Calculated properties

We ran r2SCAN on Sr₃MnN₃ in P6₃/m (+0.5% biaxial strain in the (0001) plane) and found that its average DOS within approximately ±0.4 eV of the Fermi level is 0.404 states/eV per atom, its maximum site-projected spin moment is 1.395 μ_B, its strain energy is 0.119 meV/atom and its average in-plane stress (tensile positive) is 0.531 GPa. When ordered PbSe₀.₄S₀.₄Te₀.₂ in Immm (on the lattice of Ba5Se2S2Te) is calculated with GAM, the calculated minimum direct band gap is 0.698 eV. When Co2NiPtAl4 in Pmm2 is calculated with HSE06 (remark: doubtful; without LO-TO splitting), the highest phonon wavenumber at q = 0 (without LO–TO splitting) is 367 1/cm. When RbPtO₆I in P312 is calculated with PBEsol, the softest optical mode frequency at q = 0 (negative if unstable) is 68.27 1/cm, the average high-frequency dielectric constant is 4.165, the orientationally averaged refractive index in the long-wavelength limit is 2.041 and the n_e − n_o is -0.627. We ran mBEEF on C14H24N2NiO15P4 in C2/c (at 1 GPa) and found that its net spin moment is 0.03 Bohr magnetons per atom. We ran r2SCAN on CaNiN in P4/mmm (+1.6% uniaxial strain along [001]) and found that its average DOS within approximately ±0.2 eV of the Fermi level is 0.516 states/eV per atom, its Fermi velocity averaged over the Fermi surface is 4.463 10⁵ m/s, its strain energy is 5.559 meV/atom and its uniaxial tensile stress (negative in compression) is 7.409 GPa. We ran rev-vdW-DF2 on CrF₆ in R3̄ and found that its calculated minimum direct band gap is 1.805 eV. When BeMg₃S₄ in I4̄2m (on the lattice of BeCd3S4) is calculated with HSE06, the calculated band gap is 4.28 eV. We ran r2SCAN on B19 MoRh (+2.4% uniaxial strain along [100]) and found that its maximum first-shell Mo–neighbour separation r_max is 2.793 angstrom and its mean transverse normal strain is -0.605 %. We ran PBEsol on Mg₂InSbO₆ in R3 and found that its G_Hill is 81.13 GPa, its Hill-averaged Young's modulus is 208.0 GPa, its second-order elastic constant C11 is 280.1 GPa, its second-order elastic constant C12 is 117.5 GPa and its second-order elastic constant C13 is 97.14 GPa. We ran evGW@r2SCAN on SrCuSF in P4/nmm and found that its calculated band gap is 3.29 eV. When it is measured, the band gap is 3.1 eV. We ran r2SCAN on ordered Mg₀.₂₅Cd₀.₂₅Hg₀.₅Te in I4̄2m and found that its softest optical mode frequency at q = 0 (negative if unstable) is 22.08 1/cm.